Na2Ca2(CO3)3 (Amm2) / HSE06 hybrid DFT / volume 12 Å³/atom; vs experiment: volume 12.26 Å³/atom (293 K, diffraction)
Li-Cu-Al compound Li12Cu5Al3 (P4mm, #99), spin-unpolarized / DFT (PBE) / volume 16 Å³/atom
nickelphosphide (Ni3P) / r2SCAN meta-GGA / volume 11 Å³/atom; vs experiment: volume 10.98 Å³/atom (diffraction)
Pd-Pt-Ga-Al compound PdPt4Ga2Al (Pbam, #55) / DFT (PBE) / volume 15 Å³/atom
ScTiO3 (R3c) / r2SCAN meta-GGA / volume 11 Å³/atom
manganese vanadium fluoride MnVF6 (R-3, #148) / r²SCAN+U / volume 13 Å³/atom
Ge2AsTe (R-3m, #166) / r²SCAN+rVV10 / volume 25 Å³/atom
Ba2CaMg3P4 (P-4m2) / HSEsol / volume 25 Å³/atom
LiScBr4 (P2) / r²SCAN+rVV10 / volume 26 Å³/atom
InAsS4 (I-4, #82) / r2SCAN meta-GGA / volume 26 Å³/atom
MnBaSbAs (P4/nmm, #129) / r2SCAN meta-GGA / volume 28 Å³/atom
Ni3Zr2As2Te (I-4m2, #119) / r2SCAN meta-GGA / volume 19 Å³/atom
lithium beryllium hydride LiBeH3 (P21, #4) / r2SCAN meta-GGA / volume 8 Å³/atom; vs experiment: LiBeH3 (Pnma): volume 6.30 Å³/atom (diffraction)
FeAsS (Fdd2, #43) / r2SCAN meta-GGA / volume 14 Å³/atom; vs experiment: FeAsS (P-1): volume 14.54 Å³/atom (diffraction)
LaSb3F12 (Cm, #8) / r²SCAN+D3 / volume 15 Å³/atom
Gd2SeBr2 (R-3m, #166) / r²SCAN+rVV10 / volume 28 Å³/atom
mercury telluride HgTe (P4/mcc, #124) / r2SCAN meta-GGA / volume 42 Å³/atom; vs experiment: HgTe (F-43m): volume 33.85 Å³/atom (diffraction)
ordered Ba0.5Sr0.5I2 (P4/mmm, #123) / r²SCAN+rVV10 / volume 44 Å³/atom
WKOF2 (I212121, #24) / r²SCAN+rVV10 / volume 14 Å³/atom
Al2CaSb2O7 (R32, #155) / r2SCAN meta-GGA / volume 15 Å³/atom
lutetium silver copper selenide Lu2AgCuSe4 (P2/m, #10) / r2SCAN meta-GGA / volume 23 Å³/atom
KBe2BO3F2 (R-3c, #167) / r²SCAN+rVV10 / volume 11 Å³/atom; vs experiment: volume 11.77 Å³/atom (298 K, diffraction)
La3YO6 (Pm) / r2SCAN meta-GGA / volume 16 Å³/atom
double perovskite NbCoSr2O6 (Fm-3m, #225) / r²SCAN+rVV10 / volume 12 Å³/atom
NaCoSnO4 (P4122) / r2SCAN meta-GGA / volume 12 Å³/atom
lithium erbium oxide LiErO2 (I4/mcm, #140) / r2SCAN meta-GGA / volume 10 Å³/atom; vs experiment: LiErO2 (I41/amd): volume 12.53 Å³/atom (diffraction)
AsCl5 (R3m) / r²SCAN+D3 / volume 30 Å³/atom
cesium copper niobium selenide CsCu2NbSe4 (Ama2, #40) / DFT (PBE) / volume 29 Å³/atom
TlBI4 (I-42m, #121) / r2SCAN meta-GGA / volume 41 Å³/atom
lutetium manganese phosphide LuMn2P2 (I4/mmm, #139) / r2SCAN meta-GGA / volume 14 Å³/atom
BaAl2Te4 (Cccm) / DFT (PBE) / volume 37 Å³/atom; vs experiment: BaAl2Te4 (P4/nbm): volume 34.77 Å³/atom (diffraction)
lead mercury sulfide Pb7Hg3S10 (R3m, #160) / r²SCAN+rVV10 / volume 26 Å³/atom